Calculated properties

With r²SCAN, we obtain for Fe₈Th₃LaGe₈ (P4/mmm, #123) a largest atomic moment of 2.85 μB, a magnetisation of 0.00 T, a size of the spin polarisation at Fermi level of 0.00 % and a lead of parallel spins over the best other order of -5 meV per magnetic atom. Calculations on a FeTmO₃(1 2 0) slab (Pnma, #62) with r2SCAN+U yield a surface energy of 1.60 J/m2. Calculations on h-ScN with r²SCAN yield a theoretical band gap of 0.81 eV. Experimentally, ScN (rock salt, Fm-3m) has a band gap of 1.2 eV (ARPES). With r²SCAN, we obtain for Mo₂SnBa₂N₄ (P2₁, #4) a density of 5.66 g/cm³, an energy above competing phases of 181 meV/atom, a cohesive energy of 4.84 eV/atom and a states at Fermi level of 0.58 per eV per atom. With r2SCAN+rVV10, we obtain for SnBiCl₅ (P2₁/c, #14) a formation energy of -1.19 eV/atom. Calculations on Pd₇V₂Te₂ (Amm2, #38) (double counting: fixed, bands: pbesol, kelvin: 600) with PBEsol+DMFT at 600 K with a fixed double counting yield a magnetic ions' share of the states at the poorer edge of the gap by DMFT, taken as 0 if there is no gap or a wide band sets it of 0.00 %. With Boltzmann equation in r2SCAN, we obtain for Bi₄Ni₃Th₃ (I4̄3d, #220) (temperature: 300) a mean lattice thermal conductivity at 300 K by the Boltzmann equation in r2SCAN of 3.70 W/(m K), a lattice thermal conductivity in its worst direction at 300 K by the Boltzmann equation in r2SCAN of 3.70 W/(m K), a ratio of the best direction's lattice thermal conductivity to the worst's at 300 K by the Boltzmann equation in r2SCAN of 1.00, a mean width of the phonons, as a share of their frequency, at 300 K by the Boltzmann equation in r2SCAN of 0.75 % and a share of the lattice thermal conductivity that is tunnelling between modes at 300 K by the Boltzmann equation in r2SCAN of 8.70 %. With r2SCAN+rVV10, we obtain for Sn₃O₅ (P2₁/c, #14) a formation energy of -1.82 eV/atom. Calculations on SnZr₂O₅ (Pnma, #62) with r2SCAN+rVV10 yield a density of 5.97 g/cm³, an energy above competing phases of 68 meV/atom and a cohesive energy of 6.86 eV/atom. Calculations on MnPd2 (P4/mmm) with r²SCAN yield a density of 10.05 g/cm³, an energy above competing phases of 43 meV/atom, a cohesive energy of 4.22 eV/atom and a states at Fermi level of 0.35 per eV per atom. With r2SCAN+rVV10, we obtain for a HgNaAs(202̄1) slab (P6̄2m, #189) (remark: perhaps lowered by a distortion) a surface energy of 0.49 J/m2. With r2SCAN+U, we obtain for 2H-FeCuO₂ a bulk modulus of 159 GPa. Measurements on FeCuO2 (delafossite) find a bulk modulus of 156 GPa (powder, 3rd-order Birch-Murnaghan fit to 10 GPa, high-pressure XRD). Calculations on ScSi₃ (I4/mmm, #139) with r²SCAN yield a formation energy of -0.20 eV/atom. With r2SCAN+DMFT at 600 K, we obtain for Mo₂Nb₂Ba₃O₁₂ (I4̄2d, #122) (double counting: following, bands: r2scan, kelvin: 600) a magnetic ions' share of the states at the poorer edge of the gap by DMFT, taken as 0 if there is no gap or a wide band sets it of 0.00 %. With r2SCAN+rVV10, we obtain for TaBF₈ (P2₁, #4) a magnetic moment of 0.00 μB/atom. Calculations on Nb₂Zn₂Se₅ (P3̄m1, #164) with r2SCAN+rVV10 yield a magnetic moment of 0.00 μB/atom. With r²SCAN, we obtain for GaScSiO₅ (Pnma, #62) a magnetic moment of 0.00 μB/atom. With r²SCAN, we obtain for Ta₅C₃ (Pbca, #61) a magnetic moment of 0.00 μB/atom. Calculations on NiSbO₅P (P2₁/c, #14) with r2SCAN+U+rVV10 yield a largest atomic moment of 1.68 μB, a magnetisation of 0.00 T and a lead of parallel spins over the best other order of -1 meV per magnetic atom. With r²SCAN, we obtain for CuGaO3 (P21/m) a magnetic moment of 0.00 μB/atom. With AFQMC on cohesion (with the RPA's size correction), we obtain for Ca₂SbN₃ (C2/m, #12) a cohesive energy by AFQMC of 4.10 eV per atom and a share of the cohesive energy that comes from correlation of 59 %. Calculations on RhSc₂ (I4/mmm, #139) with r²SCAN yield a largest atomic moment of 0.25 μB, a magnetisation of 0.22 T, a size of the spin polarisation at Fermi level of 59 % and a lead of parallel spins over the best other order of 9.9 meV per magnetic atom. Calculations on NbIn₂O₅ (C2/c, #15) with r²SCAN yield a volume of 13.2 Å³/atom. Calculations on AgTiO₅P (C2/c, #15) (no spin) with r2SCAN+rVV10 yield a density of 4.81 g/cm³ and a cohesive energy of 5.63 eV/atom. Calculations on Ti4Fe8Sn3Sb (Pm-3m) (double counting: fixed, bands: r2scan, kelvin: 600) with r2SCAN+DMFT at 600 K with a fixed double counting yield a magnetic ions' share of the states at the poorer edge of the gap by DMFT, taken as 0 if there is no gap or a wide band sets it of 0.00 %. Calculations on Tc₂MgLi₂O₆ (P2₁, #4) with r²SCAN yield a shear modulus of 52 GPa and a Young's modulus of 133 GPa. Calculations on Na3AlSiO4(CO3) (P21/m) with HSE yield a theoretical least direct gap of 6.08 eV, a density of 2.85 g/cm³ and an energy above competing phases of 34 meV/atom. Calculations on MoGa₂BaS₆ (P1, #1) with r²SCAN yield a volume of 26.2 Å³/atom. With r²SCAN, we obtain for a hexagonal Cr₅Si₃(0001) slab a work function of 3.76 eV. With r²SCAN, we obtain for Ba3Cu2Ga (P63/mmc) a formation energy of -0.10 eV/atom. Calculations on Rh₅Ba₂B₄ (Fmmm, #69) with r²SCAN yield a shear modulus of 77 GPa and a Young's modulus of 196 GPa. With r2SCAN+D4, we obtain for an As₂Te₃(1 1 0) slab (Ia3̄, #206) a surface energy of 0.36 J/m2.